Task: estimate the PET-OMat-S (machine-learned potential) result for W2IrAg (No. 25).
Answer: ΔHf 0.24 eV atom⁻¹

Q: What does DFT-PBE give for Mn3Co (P4/mmm) (remark: doubtful)?
A: The length of lattice vector a is 4.053 Å, the lattice parameter c is 2.848 Å, the theoretical density is 7.943 g cm⁻³, the ⟨dNN⟩ is 2.477 Å, the minimum first-shell distance around Mn is 2.477 Å and the d_max from Mn to its first coordination shell is 2.477 Å.

Q: What does MACE-MPA-0 (machine-learned potential) give for GeSb2Te4 (R3m) (remark: doubtful: it includes the strain energy of another functional's geometry)?
A: The ΔHf is -0.14 eV atom⁻¹.
Experimentally, GeSb2Te4 (layered tetradymite-like, R-3m) has a formation enthalpy of -79.14 kJ/mol (298 K, silver-saturated, extrapolated from 455-505 K, EMF of galvanic cells).

Q: What does rSCAN give for manganese nickel nitride (No. 115)?
A: The net magnetic moment μ is 0.00 Bohr magnetons per atom.

Task: estimate the MACE-MPA-0 (machine-learned potential) result for ordered Sn1.25Ge0.75Pb (No. 156) (remark: without LO-TO splitting).
Answer: maximum zone-center phonon frequency (no LO-TO splitting) 178 cm^-1

Q: What does DFT-r2SCAN give for zinc-blende SiGe (F-43m) (remark: without LO-TO splitting)?
A: The maximum zone-center phonon frequency (no LO-TO splitting) is 415 cm^-1.
When Si0.5Ge0.5 (diamond-type random alloy, Fd-3m) is measured, the highest zone-centre phonon is 490 cm⁻¹ (film, 300 K, Raman scattering).

Task: estimate the DFT-PBEsol result for tellurium-I (-1.5% biaxial strain in the (10-10) plane).
Answer: frequency of the lowest Γ-point optical mode (negative values denote imaginary frequencies) 77.34 cm^-1

Task: estimate the DFT (LDA) result for rutile HfO2 (P42/mnm).
Answer: B0 243 GPa
When HfO2 (PbCl2 type, Pnma) is measured, the bulk modulus is 340 GPa.

Task: estimate the DFT-PBEsol result for Na2Zn2CS (No. 99).
Answer: theoretical density 3.724 g cm⁻³, ⟨dNN⟩ 2.395 Å, length of lattice vector a 3.791 Å, lattice parameter c 6.850 Å and mean Zn-site bond distance (CN = 2) 2.059 Å

Task: estimate the DFT (LDA) result for ordered Sc0.5In0.5N (No. 164).
Answer: hole effective mass mh* harmonically averaged over directions 0.399 m_0

Task: estimate the DFT-PBEsol result for InBNSb (No. 156).
Answer: frequency of the lowest Γ-point optical mode (negative values denote imaginary frequencies) 63.72 cm^-1

Task: estimate the DFT-PBEsol result for Ca3MnO4 (C2/m) (+1% biaxial strain in the (010) plane).
Answer: length of lattice vector a 11.04 Å, unit cell dimension b 3.298 Å, lattice parameter c 5.799 Å, theoretical density 3.818 g cm⁻³, ⟨dNN⟩ 2.314 Å and minimum first-shell distance around O 2.281 Å

Q: What does DFT-PBE give for InLiO (P-42m)?
A: The electronic density of states near the Fermi level (within about 0.4 eV) is 0.300 states/eV per atom.

Q: What does DFT-PBE give for GePbCSn (No. 156) (remark: doubtful)?
A: The electronic density of states near the Fermi level (within about 0.2 eV) is 0.249 states/eV per atom.

Task: estimate the DFT-PBE result for Co2PAsSe6 (No. 8).
Answer: calculated VBM–CBM gap 0.00 eV

Task: estimate the DFT (LDA) result for magnesium silicon nitride (No. 160).
Answer: frequency of the lowest Γ-point optical mode (negative values denote imaginary frequencies) 205.1 cm^-1